r2SCAN run on AgBiW2O8 (C2/m) finished: calculated widest gap near the Fermi level = 2.915 eV, calculated gap between filled and empty levels = 2.915 eV
HSE06 run on ScGeSbTe₄ (P1), Vac_Te⁰ (next to 1 Ge, 1 Sb and 2 Sc), supercell size: 28 atoms finished: calculated widest gap near the Fermi level = 0.283 eV, calculated gap between filled and empty levels = 0.283 eV
HSE06 run on cubic spinel germanium nitride, W_Ge (6-fold site), on 1 of 24 sublattice sites finished: calculated widest gap near the Fermi level = 1.202 eV, calculated gap between filled and empty levels = 0.876 eV, net spin moment of the cell = 2 μB, largest spin moment on one atom = 1.468 μB
MS-B86bl run on pyrochlore-type lanthanum zirconate finished: calculated widest gap near the Fermi level = 4.436 eV, calculated gap between filled and empty levels = 4.436 eV
GAM run on La₂CdZnAs₂O₂ (P-4m2), Vac_Zn⁰, supercell size: 32 atoms finished: calculated widest gap near the Fermi level = 0.906 eV, calculated gap between filled and empty levels = 0.000 eV
HSE06 run on Ba3Se2Po (P-3m1), neutral Ba vacancy (next to 6 Se), 24-atom cell finished: calculated widest gap near the Fermi level = 2.396 eV, calculated gap between filled and empty levels = 0.000 eV
DD-RSH-CAM run on In₅AlAs₆ (Pm), Al_In⁰ (site 4 of 5), supercell size: 24 atoms finished: calculated widest gap near the Fermi level = 0.765 eV, calculated gap between filled and empty levels = 0.765 eV
DSH run on Sn2TiO4 (P42/mbc), Br substituting for O (next to 1 Sn and 2 Ti), 1 in 16 finished: calculated widest gap near the Fermi level = 2.007 eV, calculated gap between filled and empty levels = 2.007 eV, net spin moment of the cell = 1 μB, largest spin moment on one atom = 0.364 μB [measured: undoped Sn2TiO4 (P42/mbc): band gap 1.5 eV (powder, surface photovoltage spectroscopy)]
B1WC run on Mg₂Ga₂S₅ (P-3m1) finished: calculated widest gap near the Fermi level = 2.398 eV, calculated gap between filled and empty levels = 2.398 eV
B3LYP run on CdZnSSe (R3m), Vac_Se⁰ (site 3 of 4), supercell size: 48 atoms finished: calculated widest gap near the Fermi level = 1.720 eV, calculated gap between filled and empty levels = 1.720 eV [measured: Cd0.5Zn0.5S0.5Se0.5 (wurtzite, P63mc): band gap 2.45 eV (film, 300 K, optical transmission)]
HSE06 run on Ge₈SSe₇ (Cm), As_Se (site 1 of 5), on 1 of 14 sublattice sites finished: calculated widest gap near the Fermi level = 1.133 eV, calculated gap between filled and empty levels = 0.000 eV
BLYP run on CsAgAu₂Se₂ (C2/m), Au_Cs⁰, supercell size: 36 atoms finished: calculated widest gap near the Fermi level = 1.401 eV, calculated gap between filled and empty levels = 1.401 eV
LMBJ run on gallium oxide (P6₃/mmc) finished: calculated widest gap near the Fermi level = 4.716 eV, calculated gap between filled and empty levels = 4.716 eV [measured: Ga2O3 (beta, monoclinic, C2/m): band gap 4.6 eV (powder, 300 K, diffuse reflectance)]
HSE06 run on W₃MoSe₃Te₅ (Cm), Bi_Se (site 3 of 3), on 1 of 6 sublattice sites finished: calculated widest gap near the Fermi level = 0.747 eV, calculated gap between filled and empty levels = 0.000 eV
WC run on Ag2HPO4 (P3112), Cd substituting for Ag (5-fold site), 1 in 6 finished: calculated widest gap near the Fermi level = 0.968 eV, calculated gap between filled and empty levels = 0.000 eV
HSE06 run on Fr₂HCl (R-3m), Vac_Fr⁰, supercell size: 28 atoms finished: calculated widest gap near the Fermi level = 3.628 eV, calculated gap between filled and empty levels = 0.000 eV, net spin moment of the cell = 1 μB, largest spin moment on one atom = 0.255 μB